formula	space group	theory	remark	result	measured
spinel zinc ferrite	Fd-3m	r²SCAN	-	formation energy from the elements -1.64 eV per atom	formation enthalpy = -279.8 kcal/mol, or -1.733 eV/atom (298 K)
celestine (SrSO4)	Pnma	GGA-PBEsol	-	cell parameter a 8.337 Å; lattice constant c 6.860 Å	a = 8.371, b = 5.355, c = 6.87 Å (diffraction, on the paper's own axes)
tetragonal Hf3Ge2	P4/mbm	vdW-DF2	-	cell parameter a 7.310 Å; lattice constant c 3.771 Å	a = 7.06, c = 3.72 Å (U3Si2 type)
rhombohedral antimony telluride	-	OFR2	-	v_L 2.56 km/s; shear-wave speed 1.53 km/s; Debye temperature θ_D 149 K	longitudinal speed of sound = 2.95 km/s (polycrystal, 300 K, resonant ultrasound), transverse speed of sound = 1.75 km/s (polycrystal, 300 K, resonant ultrasound), Debye temperature = 157 K
orthorhombic antimony selenide	Pnma	BLYP	it relaxed far from the starting structure; of the electrons alone, at long wavelengths	refractive index (RI) 2.75; optical birefringence 1.75	refractive index = 5.132 (at 633 nm, crystalline state, ellipsometry)
cubic Sn3Ce	Pm-3m	AM05	-	magnetic moment 0.00 Bohr magnetons per atom	-
cubic CsPbCl3	Pm-3m	vdW-DF3-opt2	-	bulk modulus 25 GPa	bulk modulus = 20.5 GPa (cubic perovskite, 323 K, adiabatic, from single-crystal constants, pulse ultrasonic elastic constants)
orthorhombic BaNaP3O9	P212121	optB88-vdW	-	volume 14.0 A^3/atom	volume = 14.02 Å³/atom (diffraction)
tetragonal lead fluorobromide (PbBrF)	P4/nmm	r2SCAN+D3	-	bulk modulus 46 GPa	-
L12 Al3Li	-	BLYP	-	bulk modulus 51 GPa	-
cubic IrNb3	Pm-3n	r2SCAN+rVV10	-	formation energy from the elements -0.48 eV per atom	-
orthorhombic ZrCuRbS3	Cmcm	vdW-DF-cx	-	volume 21.9 A^3/atom	-
Ti2AlC MAX phase	P63/mmc	optB88-vdW	-	elastic stiffness coefficient c33 270 GPa; elastic stiffness coefficient c44 108 GPa; elastic stiffness coefficient c66 119 GPa	-
demicheleite-(I) (bismuth sulfoiodide)	-	rVV10	-	volume 31.9 A^3/atom	volume = 29.62 Å³/atom (diffraction)
trigonal Zn2CaP2	P-3m1	r²SCAN	-	cohesive energy per atom 3.21 eV per atom	-
β-barium orthotitanate	-	PBE+D3	-	cell parameter a 6.143 Å; unit-cell parameter b 7.665 Å; lattice constant c 11.843 Å; unit cell parameter beta 117.47 deg	-